PET-OMat-S (machine-learned potential) predicts that SnPbCs2Cl6 [P4/mmm] (+2.25% [110]/[001] shear strain) has a strain energy per atom of 0.310 meV/atom and a shearing stress of 0.121 GPa.

DFT (PBEsol) gives KS3Cl [R3m] (remark: doubtful) a harmonic mean of the directional hole effective masses of 2.237 m_e.

DFT (PBE) gives Al3GaB2P6 [Cm] (biaxially strained by -4.5% in the (100) plane) a length of lattice vector a of 14.03 Å, a unit-cell edge length b of 3.451 Å, a c lattice constant of 8.370 Å, a calculated density of 3.020 g/cm³, a mean nearest-neighbor separation of 2.118 Å and a minimum first-shell coordination distance d_min of P of 1.955 Å.

r2SCAN meta-GGA gives SnBaF6 [R-3] (+1.5% biaxial (0001) strain at constant perpendicular cell length) a mean nearest-neighbor separation of 2.089 Å, a minimum first-shell coordination distance d_min of Ba of 2.824 Å and a longest Ba bond length in the first coordination shell of 2.916 Å.

HSE06@PBE gives PbCsF3 [Amm2] a theoretical band gap of 4.22 eV.

DFT (PBE) gives Cd2SO4 [P2/c] a CBM effective mass of 0.37 m_e.

PET-OMAD-S+D3(BJ) (machine-learned potential) predicts that zinc-blende AlP has a volume of 20.0 Å³/atom.

MACE-MPA-0 (machine-learned potential) predicts that OsNa2O4 [P-62m] (biaxially strained by -1.2% in the (0001) plane) has a volume of 12.3 Å³/atom.

DFT (PBEsol) gives 2H-GaP a theoretical smallest valence-to-conduction band gap at the same k-point of 1.197 eV. In the lab, GaP (P63mc) shows a band gap of 2.19 eV (nanostructure, film, 10 K, photoluminescence excitation).

DFT (PBEsol) predicts that RuSi2 [Fm-3m] has a calculated density of 5.822 g/cm³, a mean nearest-neighbor separation of 2.442 Å, a length of lattice vector a of 5.640 Å and an average Ru-site bond length (8 nearest neighbors) of 2.442 Å.

DFT (PBEsol) gives GaBi2ScO6 [R-3] (-3% biaxial (0001) strain at constant perpendicular cell length) a strain energy per atom of 27.29 meV/atom and an average of the two in-plane principal stresses (tension taken as positive) of -12.10 GPa.

DFT (PBEsol) predicts that Al4Cu3Ni [Pmmm] (uniaxial strain ∥ [100]: +2.4%) (remark: doubtful: the k-mesh, or the interpolation on it, may be too coarse) has a density of electronic states g(E) within roughly 0.2 eV on either side of the Fermi level of 0.218 states/eV per atom.